Computed values

| compound | space group | system | functional | remark | result | expt. |
|---|---|---|---|---|---|---|
| chalcopyrite InLiTe2 | - | - | GLLB-SC | - | calculated Eg,dir − Eg (GLLB-SC) 0.00 eV | - |
| rhombohedral ZrSc2NaO2N2 | #166 | wavelength: 633, thickness: 10 | PBEsol, for the best-conducting or the mean polarisation | - | first plasmon energy Ep (best-conducting or mean polarisation) 1.55 eV; photon energy at which the interband ε2 reaches 1 for the best-conducting or the mean polarization 1.68 eV | - |
| monoclinic Al2O3 | #12 | - | r²SCAN | without LO-TO splitting | highest optical phonon frequency at Γ 968 1/cm | Al2O3 (corundum, R-3c): highest zone-centre phonon 751 cm⁻¹ (ceramic, Raman backscattering) |
| monoclinic InSiAsO6 | #10 | - | HSE06 | - | formation energy from the elements -1.91 eV per atom | - |